CoPbGe (F-43m, #216)
functional: DFT-PBEsol
volume: 18.2 Å³ per atom

MnVO4 (Imma, #74)
functional: DFT-r2SCAN
volume: 10.3 Å³ per atom

CaAuP (P63/mmc, #194)
functional: DFT-r2SCAN
volume: 20.8 Å³ per atom
lab value: volume 20.47 Å³/atom (diffraction)

Ru3ZnSi2 (P-3m1, #164)
functional: DFT-r2SCAN
volume: 12.6 Å³ per atom

ordered In0.75Ga0.25Sb (P-43m, #215)
functional: r²SCAN+rVV10
volume: 31.5 Å³ per atom

SrInBi (P4/nmm, #129)
functional: DFT-r2SCAN
volume: 34.7 Å³ per atom

FeSbTe (P21/c, #14)
functional: rev-vdW-DF2
volume: 20.4 Å³ per atom

barium uranate(IV) (Pnma, #62)
functional: DFT-r2SCAN
volume: 17.2 Å³ per atom

Ca4ZnSe5 (R3m, #160)
functional: r²SCAN+rVV10
volume: 32.1 Å³ per atom

MgTi4N5 (I4/m, #87)
functional: DFT-r2SCAN
volume: 9.5 Å³ per atom

L12 MnPt3 (Pm-3m)
functional: DFT-r2SCAN
volume: 14.9 Å³ per atom
lab value: volume 14.80 Å³/atom (diffraction)

SrFeSbO5 (C2/c, #15)
functional: DFT-HSE06
volume: 13.8 Å³ per atom

Ti4O (Pmmm)
functional: DFT-r2SCAN
volume: 14.1 Å³ per atom

ThAl4Si2 (Cmmm, #65)
functional: DFT-r2SCAN
volume: 17.8 Å³ per atom

layered perovskite strontium orthotitanate
functional: vdW-DF3-opt2
volume: 13.5 Å³ per atom
lab value: volume 13.58 Å³/atom (diffraction)

SrLa4Si3O13 (P63, #173)
functional: DFT-r2SCAN
volume: 14.1 Å³ per atom

Sc2Cu5Zn2Ga (R-3m, #166), spin polarization neglected
functional: DFT-r2SCAN
volume: 14.0 Å³ per atom

Cu7Ga (Fm-3m, #225)
functional: DFT-r2SCAN
volume: 11.8 Å³ per atom

VAu5 (Cmmm)
functional: DFT-r2SCAN
volume: 17.2 Å³ per atom

tetragonal hafnium(IV) fluoride
functional: DFT-r2SCAN
volume: 11.9 Å³ per atom
lab value: HfF4 (C2/c): volume 11.89 Å³/atom (diffraction)

CaNb2O4 (Pbcm, #57)
functional: DFT-HSE06
volume: 12.4 Å³ per atom
lab value: volume 12.55 Å³/atom (diffraction)

Ac3Cu2Si4 (C2/m, #12)
functional: DFT-r2SCAN
volume: 23.4 Å³ per atom

Ti5TaN6 (C2/m)
functional: DFT-r2SCAN
volume: 9.7 Å³ per atom

BiSc3Te2 (Immm, #71)
functional: DFT-r2SCAN
volume: 26.1 Å³ per atom

Y6NiSi2S14 (P3, #143)
functional: DFT-r2SCAN
volume: 20.6 Å³ per atom

SrZn2Ge2 (I4/mmm, #139)
functional: DFT-r2SCAN
volume: 20.3 Å³ per atom

Sc3PS2 (Immm, #71)
functional: DFT-r2SCAN
volume: 18.1 Å³ per atom

ScNbGaC (P63mc, #186)
functional: DFT-r2SCAN
volume: 15.4 Å³ per atom

Li3Ni4SbO8 (C2/m, #12)
functional: r²SCAN+U
volume: 9.4 Å³ per atom

Mn3(SeO3)4 (P-1)
functional: r²SCAN+U+rVV10
volume: 13.9 Å³ per atom

Ca3ZnO4 (Cm, #8)
functional: DFT-HSE06
volume: 15.3 Å³ per atom

Li2Nb5C3 (R-3m, #166)
functional: r²SCAN+rVV10
volume: 15.0 Å³ per atom